Computed values

Within PET-MAD-S 1.6 (machine-learned potential), tetragonal InAlP2 [P-4m2] ((100) in-plane biaxial strain of -1.5%) is found to have a cell volume per atom of 22.5 Å^3/atom.
tetragonal bismuth orthoniobate [I41/a] was studied in r²SCAN+rVV10, where its hole eff. mass (directional harmonic avg.) equals 1.234 m0.
monoclinic Li2PbSnS2Se2 [C2] was studied in SevenNet-0 (machine-learned potential), where its E_f equals -0.78 eV atom⁻¹.
Nb3Au [Pm-3n] (+1% biaxial strain in the (110) plane) was studied in PET-MAD-S 1.6 (machine-learned potential) (remark: without LO-TO splitting), where its highest Γ-point phonon frequency equals 269 1/cm.
KHg2InSe4 [I222] was studied in HSE06, where its cell volume per atom equals 32.5 Å^3/atom.
Within HSE06, tetragonal Co2NbSi3 [P-4m2] is found to have a bulk elastic modulus of 198 GPa.
Within PET-OMAD-S (machine-learned potential), orthorhombic TiAuZnSi [Pmmm] is found to have an isotropic shear modulus μ (Hill approximation) of 50.59 GPa, an aggregate Young's modulus Y (VRH) of 134.8 GPa, a ν_VRH of 0.332, a longitudinal sound velocity vl (polycrystalline) of 4.607 km/s, a transverse elastic wave velocity in the polycrystal of 2.311 km/s and a ΘD (elastic) of 314.1 K.
Within r2SCAN, tetragonal Zn4OTeS2 [P-42m] is found to have an average electron effective mass of 0.13 m0.
Within sX-LDA, Al4NP2Bi [Pmm2] (on the lattice of Ga4NP2Bi) is found to have a calculated E_gap of 0.00 eV.
Within PBEsol, rhombohedral SnSi3 [R-3m] ((0001) in-plane biaxial strain of -3%) (remark: without LO-TO splitting) is found to have a highest Γ-point phonon frequency of 480 1/cm.
Within PET-OMat-S (machine-learned potential), rhombohedral CdCu3O4 [R3m] (remark: without LO-TO splitting) is found to have a highest Γ-point phonon frequency of 483 1/cm.
Within PBEsol, KN3 [R-3m] (remark: without LO-TO splitting) is found to have a highest Γ-point phonon frequency of 2205 1/cm. In experiments on KN3 (I4/mcm), the highest zone-centre phonon is 2002 cm⁻¹ (infrared).
CrC [Fm-3m] (+0.8% biaxial strain in the (110) plane) was studied in revTPSS, where its calculated E_gap equals 0.00 eV.
tetragonal SiGe9 [I-4m2] (+0.8% [110] uniaxial strain) was studied in PET-OMAD-S (machine-learned potential), where its energy difference ΔE with respect to the unstrained lattice equals 0.371 meV per atom and its uniaxial normal stress (compression negative) equals 0.652 GPa.
tetragonal FeRh3Al2 [P4/mmm] (+1.5% [100] uniaxial strain) was studied in HSE06, where its calculated E_gap equals 0.00 eV.
Within HLE16, NaLi2GaI4 [I4/mmm] is found to have a hole eff. mass (directional harmonic avg.) of 0.394 m0.